Calculated properties

Task: estimate the r2SCAN+U, Reuss's bound at 300 K result for CaV3O8 (P-1).
Answer: Reuss bulk modulus at 300 K by r2SCAN+U 71.9 GPa

Task: estimate the DFT (r2SCAN) result for (C5H5NBr)(BF4) (C2/c).
Answer: volume 12.2 Å³/atom
Experiment gives it a volume of 12.44 Å³/atom (273 K, diffraction).

Q: What does at 0 K, r2SCAN give for chalcopyrite MgGeAs2?
A: The largest clamped Pockels coefficient r is 4.88 pm/V, the clamped n³r over the permittivity along the field in the best direction is 12.77 pm/V and the largest clamped n³r is 154.3 pm/V.

Task: estimate the DFT (r2SCAN) result for Ti2NbSb (P4/mmm).
Answer: shear modulus 73 GPa and Young's modulus 185 GPa